{"formula": "orthorhombic FeCoP (0 0 1) surface", "sg": "Pnma", "case": "film 12.9 angstroms in thickness", "xc": "DFT-PBEsol", "work function [eV]": 4.62}
{"formula": "TaNb3N4", "sg": "Imm2", "case": "(100) surface, 4.4 Å film", "xc": "DFT-r2SCAN", "work function [eV]": 3.96}
{"formula": "Fe₂Co₅", "case": "(100) thin film, roughly 8 Å in thickness, a {310} face of the cubic parent, outermost iron substituted with manganese", "xc": "DFT-r2SCAN", "work function [eV]": 3.90}
{"formula": "D1a WNi₄ (1 1 0) surface", "case": "film 4.0 angstroms in thickness", "xc": "DFT-PBEsol", "work function [eV]": 4.69}
{"formula": "trigonal TaCo₂Cu (112̄0) surface", "sg": "P3m1", "case": "film 8.0 angstroms in thickness", "xc": "DFT-PBE", "work function [eV]": 3.93}
{"formula": "hexagonal MoRuN₂ (112̄0) surface", "sg": "P6₃/mmc", "case": "film 5.7 angstroms in thickness", "xc": "r2SCAN+rVV10", "work function [eV]": 4.42}
{"formula": "C", "sg": "Fmmm", "case": "sheet, 3 layers", "xc": "rVV10", "work function [eV]": 4.32, "measured": "C (graphene monolayer, P63/mmc): work function 4.4 eV (monolayer, UPS)"}
{"formula": "hexagonal HfVN₂ (112̄0) surface", "sg": "P6̄m2", "case": "film 5.3 angstroms in thickness", "xc": "DFT-r2SCAN", "work function [eV]": 2.73}
{"formula": "beta-tin-type InSb (1 0 0) surface", "case": "film 5.8 angstroms in thickness", "xc": "DFT-PBEsol", "work function [eV]": 4.42, "measured": "InSb (F-43m): work function 4.77 eV (300 K, photoelectric emission)"}
{"formula": "rhombohedral TiCrC₂ (112̄0) surface", "sg": "R3̄m", "case": "film 4.4 angstroms in thickness", "xc": "DFT-r2SCAN", "remark": "doubtful", "work function [eV]": 4.28}
{"formula": "orthorhombic AuIn₄ (1 1 0) surface", "sg": "Ccce", "case": "film 11.1 angstroms in thickness", "xc": "WC", "work function [eV]": 4.10}
{"formula": "PbBi", "case": "(010) thin film, thickness t ≈ 13 Å (ordered-cell indices), Sn substitution at the outermost Pb sites", "xc": "PBE+D3(BJ)", "work function [eV]": 3.79}
{"formula": "orthorhombic Ni₂PI (1 0 0) surface", "sg": "Pmn2₁", "case": "film 7.0 angstroms in thickness", "xc": "DFT-PBE", "work function [eV]": 4.41}
{"formula": "B2 RuTi (1 1 0) surface", "sg": "Pm3̄m", "case": "film 10.9 angstroms in thickness", "xc": "DFT-PBE", "work function [eV]": 4.46}
{"formula": "Nb3VC2", "sg": "P3m1", "case": "(11-20) surface, 9.3 Å film", "xc": "DFT-PBEsol", "work function [eV]": 3.40}
{"formula": "WSiGe", "sg": "P3212", "case": "(0001) surface, 6.7 Å film", "xc": "DFT-PBEsol", "work function [eV]": 4.43}
{"formula": "hexagonal AgAl (112̄0) surface", "sg": "P6̄m2", "case": "film 7.3 angstroms in thickness", "xc": "DFT-PBEsol", "work function [eV]": 4.23}
{"formula": "PtPdGeSi", "sg": "Pmc21", "case": "(010) surface, 12.2 Å film", "xc": "DFT-PBEsol", "work function [eV]": 4.37}
{"formula": "W", "case": "(110) thin film, ~11 Å thick, outermost W replaced by Fe", "xc": "DFT-PBE", "work function [eV]": 4.18}
{"formula": "CoSi2", "case": "(111) film, about 12 Å thick, with Cu for the outermost Si", "xc": "revPBE", "work function [eV]": 4.24}
{"formula": "testibiopalladite (PdSbTe)", "case": "(0 0 1) slab, film 10.0 angstroms in thickness", "xc": "DFT-PBE", "work function [eV]": 4.52}
{"formula": "MgI₂", "case": "neutral I-site vacancy (V(I)) in a sheet, 36 atoms/cell", "xc": "DFT (LDA)", "remark": "doubtful: a missing or small moment may come from starting with too little spin, or none", "work function [eV]": 3.70}
{"formula": "NbN", "case": "(10-10) film, about 8 Å thick, with Ta for the outermost Nb", "xc": "rev-vdW-DF2", "work function [eV]": 4.22}
{"formula": "NiSi", "case": "(001) thin film, ~11 Å thick, outermost Ni replaced by Pd", "xc": "DFT-PBEsol", "work function [eV]": 4.57}
{"formula": "Bi", "case": "(112̄0) thin film, ~12 Å thick, outermost Bi replaced by Sn", "xc": "DFT (LDA)", "work function [eV]": 4.15}
{"formula": "orthorhombic TiRuSi (0 0 1) surface", "sg": "Pnma", "case": "film 10.9 angstroms in thickness", "xc": "DFT-PBE", "work function [eV]": 3.62}
{"formula": "body-centered cubic Ta (1 1 0) surface", "case": "film 13.9 angstroms in thickness", "xc": "DFT-PBEsol", "work function [eV]": 4.85, "measured": "work function 4.8 eV (bcc, single crystal, (110) face, thermionic emission)"}
{"formula": "cubic Co (1 1 0) surface", "sg": "Fm3̄m", "case": "film 4.9 angstroms in thickness", "xc": "DFT-PBE", "work function [eV]": 3.40, "measured": "Co (fcc, Fm-3m): work function 5 eV"}
{"formula": "Ni2In-type Zr₂Al (112̄0) surface", "case": "film 4.9 angstroms in thickness", "xc": "DFT-PBE", "work function [eV]": 3.42}
{"formula": "SnSSe", "case": "F dopant on a S site (F(S)) in a sheet, dopant: F, 8.33%", "xc": "PBE+D3(BJ)", "remark": "doubtful", "work function [eV]": 5.19}
{"formula": "TaWMo2", "sg": "Fm-3m", "case": "(110) surface, 6.7 Å film", "xc": "r2SCAN+SOC", "work function [eV]": 4.73}
{"formula": "BeFeNiSi", "case": "(110) thin film, thickness t ≈ 8 Å", "xc": "DFT-PBE", "remark": "doubtful", "work function [eV]": 5.05}